Simulation summary

Crystal, Space group, Case, Theory, Remark, Enthalpy of formation [eV per atom], experimental value
Sm2Au2In, Cmmm, -, DFT (PBEsol), -, -0.72, -
Al5InAg, "P4/mmm, tetragonal", -, DFT (PBEsol), -, 0.11, -
ordered MnS0.5Se0.5, "I41/amd, tetragonal", -, MACE-MPA-0 (machine-learned potential), not the ground state, -0.43, -
Ni3PtNb2, "Pmm2, orthorhombic", -, vdW-DF-cx, doubtful: it includes the strain energy of another functional's geometry, -0.39, -
Li2SrAsP, I4mm, -, r2SCAN meta-GGA, -, -0.99, -
Cu2BaGe, "P63/mmc, hexagonal", -, DFT-LDA, doubtful: it includes the strain energy of another functional's geometry, -0.26, -
ordered Rb0.5K0.5As3, "I422, tetragonal", -, DFT (PBEsol), -, 0.25, -
InAu2, "Pnma, orthorhombic", -, DFT (PBEsol), -, -0.17, -
Y4Co4Ga, C2/m, -, r2SCAN meta-GGA, -, -0.18, -
Al2Lu3Y3N, "Fmm2, orthorhombic", -, HSE06 hybrid DFT, -, -0.61, -
In2TeSe, P-6m2, P-6m2 order with 0% unlike pairs, DFT-LDA, doubtful: it includes the strain energy of another functional's geometry, -0.38, -
AlBi2S4Cl, "C2/m, monoclinic", -, DFT (PBEsol), -, -0.74, -
ordered Sn0.25Ge0.5Si0.25O2, "Cmmm, orthorhombic", -, MACE-MPA-0 (machine-learned potential), -, -1.99, -
LiSeO4, "P-1, triclinic", -, DFT (PBEsol), -, -0.99, -
ordered Zn0.5Hg0.5AsP, "C2, monoclinic", C2 order with 50% unlike pairs, PET-MAD-S 1.6 (machine-learned potential), -, -0.03, -
LuNiP2, P4/nmm, -, HSE06 hybrid DFT, -, -1.01, -
Al5Pt3Ti, "Imm2, orthorhombic", -, WC, doubtful: it includes the strain energy of another functional's geometry, -0.83, -
ordered GeS1.5Te0.5, "P3m1, trigonal", -, r2SCAN+rVV10, -, -0.20, -
Rb2SBr4, "I4/mmm, tetragonal", -, MACE-MPA-0+D3(BJ) (machine-learned potential), -, -1.28, -
RuLuSr2O6, "P4/mmm, tetragonal", -, r2SCAN meta-GGA, not the ground state, -2.59, -
Zr2AlLiO6, "Pmm2, orthorhombic", -, SevenNet-l3i5+D3(BJ) (machine-learned potential), -, -2.80, -
BiSeI, "P21/m, monoclinic", -, rev-vdW-DF2, -, -0.57, "BiSeI (Pnma): formation enthalpy -103 kJ/mol (at 298 K, by electromotive force measurements)"
MgTiSi2O7, C2, -, DFT (PBEsol), -, -2.96, -
Al5PtAgRh, "P3m1, trigonal", -, HSE06 hybrid DFT, doubtful: it includes the strain energy of another functional's geometry, -0.63, -